Simulation summary

Y2ScNi9 (R-3m), at 3 GPa / BEEF-vdW (remark: doubtful: the run may have ended in a false, metastable or unconverged electronic or spin state) / density of states within about 0.4 eV of the Fermi level: 0.973 states/eV per atom / largest spin moment on one atom: 0.000 μB
CsIrF6 (R-3m) / r2SCAN / spin polarisation near the Fermi level: -100 % / largest spin moment on one atom: 1.295 μB
Np (P4/nmm), +3.6% (001) biaxial strain / r2SCAN / volume: 18.7 Å³ per atom [measured: unstrained Np (Pnma): volume = 19.22 Å³/atom (diffraction)]
M'-LuTaO4 (P2/c), +1% biaxial strain in the (100) plane / HSE06 / computed smallest direct gap: 6.040 eV